Calculated properties

Task: estimate the r2SCAN meta-GGA result for Ca4Cs4AsPSb2 [#39].
Answer: theoretical band gap 2.00 eV

Task: estimate the vdW-DF2 result for TaCo4Al5 [P4/mmm] (+1% biaxial strain in the (001) plane).
Answer: theoretical band gap 0.00 eV

Task: estimate the HSE06 hybrid DFT result for MnTl2SiSe4 [#121].
Answer: theoretical band gap 1.21 eV

Q: What does HSE06+D3(BJ) give for NbW3Se6Te2 [P3m1]?
A: The theoretical band gap is 0.00 eV.

Q: What does r2SCAN meta-GGA give for AgPd3Sc2 [#99] (biaxially strained by +1% in the (001) plane)?
A: The theoretical band gap is 0.00 eV.

Task: estimate the r2SCAN meta-GGA result for Hf5TaVC3 [P3m1].
Answer: theoretical band gap 0.00 eV

Task: estimate the DFT (PBEsol) result for rhombohedral GaLaO3 (pressurized to 1.5 GPa).
Answer: theoretical band gap 3.82 eV
In experiments on GaLaO3 (Pnma) at ambient pressure, the band gap is 4.4 eV.

Task: estimate the DFT-LDA result for Ge6SSeTe4 [#8].
Answer: theoretical band gap 0.00 eV

Task: estimate the HSE12 result for orthorhombic ZnCu2SiSe4 (pressurized to 1 GPa).
Answer: theoretical band gap 2.13 eV
In the lab, ZnCu2SiSe4 (orthorhombic, wurtzite-derived, Pmn21) at ambient pressure shows a band gap of 2.2 eV.

Task: estimate the HSE06+D3(BJ) result for HfSe2 [Pnma].
Answer: theoretical band gap 0.45 eV
As measured, HfSe2 (CdI2 type, P-3m1) has a band gap of 1.13 eV (indirect, optical absorption).

Task: estimate the HSE06 hybrid DFT result for CoAg2Sb8 [P-1].
Answer: theoretical band gap 0.00 eV

Task: estimate the GW (G₀W₀@HSE06) result for Al2SiSe [#122] (pressurized to 4 GPa).
Answer: theoretical band gap 1.90 eV

Q: What does DFT (PBEsol) give for Al2ScLaO6 [#155]?
A: The theoretical band gap is 3.76 eV.

Task: estimate the HSE06 hybrid DFT result for ScBiS3 [P-1].
Answer: theoretical band gap 2.21 eV

Task: estimate the rev-vdW-DF2 result for W2Re3S6Se4 [Cm] (at 2 GPa).
Answer: theoretical band gap 0.00 eV

Q: What does r2SCAN+D3(BJ) give for CClP [#107] (pressurized to 1.5 GPa)?
A: The theoretical band gap is 2.84 eV.

Task: estimate the r2SCAN meta-GGA result for Ir7Zn [Fm-3m].
Answer: theoretical band gap 0.00 eV

Task: estimate the r2SCANh result for HfSn3S3Se5 [#156] (biaxially strained by -2% in the (0001) plane).
Answer: theoretical band gap 1.28 eV

Q: What does r2SCAN meta-GGA give for Hf3Mn2Si4 [#12] (biaxially strained by +2.25% in the (001) plane)?
A: The theoretical band gap is 0.00 eV.

Q: What does HSE06 hybrid DFT give for CdBa2F6 [#139]?
A: The theoretical band gap is 6.06 eV.

Task: estimate the r2SCAN50 result for Ca3GeO [#74] (+2.25% [010] uniaxial strain, lateral dimensions fixed).
Answer: theoretical band gap 2.35 eV
As measured, unstrained Ca3GeO (Imma) has a band gap of 0.8 eV (powder, diffuse reflectance).

Task: estimate the DFT (PBEsol) result for NaCl-type CrC.
Answer: theoretical band gap 0.00 eV

Task: estimate the HSE06 hybrid DFT result for InLi2BS4 [#82].
Answer: theoretical band gap 4.19 eV

Task: estimate the DFT-LDA result for C2F3N [P21/c] (at 1.5 GPa).
Answer: theoretical band gap 6.71 eV